alpha-SnSe [Pnma, #62]
functional: optB88-vdW
calculated bandgap: 0.59 eV
experimental value: band gap 0.9 eV (Pnma, indirect)

SrHfO3 [Imma]
functional: MS2
calculated bandgap: 4.16 eV
experimental value: SrHfO3 (cubic perovskite, Pm-3m): band gap 6.1 eV

Ga3Te2S, sheet
functional: PBE+D3
calculated bandgap: 1.70 eV

zinc-blende GaP, (110)-oriented surface, t_film = 9.6 Å
functional: HSE06@PBE
calculated bandgap: 1.58 eV
experimental value: bulk GaP (zincblende, F-43m): band gap 2.25 eV (300 K)

TiHf2N3 [I4/mmm, #139], (001)-oriented surface, t_film = 20.2 Å
functional: GGA-PBEsol
calculated bandgap: 0.00 eV

ordered In0.5Ga0.5Se [Cm, #8], 2D sheet, layer number N = 1
functional: LDA
calculated bandgap: 1.51 eV

ordered Al0.25In0.75P [P-43m, #215]
functional: HSE
calculated bandgap: 1.76 eV
experimental value: Al0.25In0.75P (alloy, P63mc): band gap 2.05 eV (nanostructure, 300 K, cathodoluminescence)

wurtzite MgTe
functional: HSE06@PBE
calculated bandgap: 3.14 eV
experimental value: band gap 3.49 eV (β, wurtzite, direct)